Calculated properties

When MnFeNi10 (C2/m) is calculated with PBEsol, the lowest Γ-point phonon frequency excluding acoustic modes (imaginary reported as negative) is 145.6 cm⁻¹. We ran LDA on SrBePH (P3m1) and found that its computed E_gap is 1.16 eV. We ran PBEsol on Ge₂LaZn₂ (C2/m) and found that its lowest Γ-point phonon frequency excluding acoustic modes (imaginary reported as negative) is 46.99 cm⁻¹, its dimensionless electron–phonon coupling λ_el-ph is 0.674 and its electron MFP at 300 K is 5.111 nm. We ran r2SCAN on Cr₆N₂PdPt (Fm3̄m) and found that its V/N is 11.0 A^3/atom. We ran r²SCAN+D4 on CuPS₃ (P4₂/mnm) (+3.6% uniaxial strain along [001], other dimensions held) (remark: without LO-TO splitting) and found that its ω_max(Γ) is 563 cm⁻¹. We ran r2SCAN on InO₃Sb (Pna2₁) and found that its ε_∞ (isotropic average) is 5.180 and its long-wavelength index of refraction (isotropic average) is 2.276. When Cd₃HgSeTe₃ (P3m1) is calculated with HSE06, the computed E_gap is 0.73 eV. We ran r2SCAN on Al₄InSb₅ (Cm) (on the lattice of GaAl4Sb5) and found that its mean nearest-neighbor separation is 2.652 angstrom and its ⟨d_NN⟩ (In site, 4-fold coordination) is 2.780 angstrom. We ran HISS on Ga₂InN₄Sc (C2/m) and found that its computed E_gap is 3.61 eV. When B2 InY (Pm3̄m) is calculated with r2SCAN, the resistivity ρ at 300 K is 29.0 μΩ-cm. We ran HSE06 on β-Sn (I41/amd) and found that its V/N is 27.3 A^3/atom. In the lab, Sn (I41/amd) shows a volume of 27.06 Å³/atom (298 K, diffraction). When GaAl6Sb3As4 (C2/m) is calculated with PET-MAD-S 1.6 (machine-learned potential) (remark: without LO-TO splitting), the ω_max(Γ) is 268 cm⁻¹. We ran LDA on Al₂CdCl₈Zn (P1) (remark: doubtful) and found that its directionally averaged hole effective mass (harmonic mean) is 2.845 m_e. We ran MACE-MPA-0 (machine-learned potential) on Fe₃PbSn₂ (P6̄m2) and found that its ΔE_f is 0.14 eV/atom. When C₂CaCu (Amm2) is calculated with r²SCAN+rVV10, the ΔE_f is -0.04 eV/atom. We ran PBEsol on Zr2Sn (I4/mcm) (remark: without LO-TO splitting) and found that its ω_max(Γ) is 259 cm⁻¹. When ScSbNi2O6 (R3) (-1% biaxial strain in the (11-20) plane) is calculated with HSE06 (remark: not the ground state), the maximum local spin moment is 1.739 μ_B, the E_strain is 2.214 meV/atom and the average in-plane stress (tensile positive) is -3.314 GPa. Experiment gives unstrained ScSbNi2O6 (R3) an ordered moment of 1.72 μB (for Ni, 4 K, neutron powder diffraction). We ran r2SCAN on AuCd₅ (P6̄2m) and found that its electronic DOS in a window of about ±0.2 eV centered on the Fermi energy is 0.194 states/eV per atom, its polarization-averaged intraband plasma energy is 7.131 eV, its in-plane Drude plasma frequency is 6.755 eV, its bare c-axis plasma frequency ω_p,c is 7.830 eV, its ⟨ρλ⟩ (orientational average) is 14.06 10⁻¹⁶ Ω m² and its basal-plane ρλ is 15.06 10⁻¹⁶ Ω m². When BaNb₂O₆ (barium metaniobate) (C2/m) (-2.4% uniaxial strain along [001]) is calculated with r2SCAN (remark: without LO-TO splitting), the ω_max(Γ) is 856 cm⁻¹. When YTeF (Pnma) (on the lattice of YSeF) is calculated with PBEsol, the ε_∞ (isotropic average) is 7.343 and the long-wavelength index of refraction (isotropic average) is 2.710. When AuGa₂LaZn (I4̄m2) (on the lattice of LaCuZnGa2) is calculated with PBEsol+SOC, the computed E_gap is 0.00 eV. We ran LDA on K4Na3LiS2Se2 (Fmm2) and found that its E_mix (ref. K₂Li₂SSe and K₂Na₂SSe, both P4mm) is 12.88 meV/atom. When C54 titanium disilicide (-1.2% uniaxial strain along [100]) is calculated with HSEsol, the V/N is 13.5 A^3/atom. As measured, unstrained TiSi2 (Fddd) has a volume of 14.14 Å³/atom (diffraction). When Cu₅Mn (Cmmm) is calculated with MACE-MPA-0 (machine-learned potential), the ΔE_f is 0.05 eV/atom.